DFT results

RPBE gives YbCd6 [I23] an a-axis length of 16.113 Å. In the lab, YbCd6 (I23) shows a = 15.638 Å (diffraction).